First-principles data

formula, space group, case, functional, remark, result, lab value
TiCo2Sn, "P4/mmm, #123", +1% biaxial strain parallel to (001), PBEsol, -, volume per atom 13.9 Å³/atom, unstrained TiCo2Sn (Fm-3m): volume = 13.96 Å³/atom (diffraction)
MnGaNO, "Pca21, #29", -, PBEsol, not the ground state, volume per atom 12.2 Å³/atom, -
YLuAu2In4, "Amm2, #38", -, r²SCAN, -, crystal density 10.26 g cm⁻³; average nearest-neighbor distance 2.878 Å; a-axis lattice constant 7.412 Å; lattice parameter b 4.517 Å; c-axis lattice parameter 10.80 Å; average Au-site bond length (9 nearest neighbors) 2.951 Å, -
MgAl2Te4, "Ama2, #40", -, MACE-MPA-0 (machine-learned potential), -, incompressibility 29 GPa, -
wolframite InNbO4, -, uniaxial strain ε = +1.6% along [100], MACE-MPA-0 (machine-learned potential), -, volume per atom 12.7 Å³/atom, unstrained InNbO4 (P2/c): volume = 11.96 Å³/atom (diffraction)
Au5Cd, P-62m, -, HSE06, -, calculated energy band gap 0.00 eV, -
Ni3AgIn5, "I-4m2, #119", -, PBEsol, -, density of states within about 0.2 eV of the Fermi energy 0.499 states/eV per atom, -
ε-Co, "P4132, #213", "-4.5% biaxial strain in (110), no Poisson relaxation", HSE06, -, density of states within about 0.4 eV of the Fermi energy 0.323 states/eV per atom; spin polarization around the Fermi energy -44.41 %; maximum atom-resolved spin moment 2.009 μB, "unstrained Co (phase not stated): ordered moment = 1.71 μB (for Co, spin moment, 3d plus 4s, neutron diffraction)"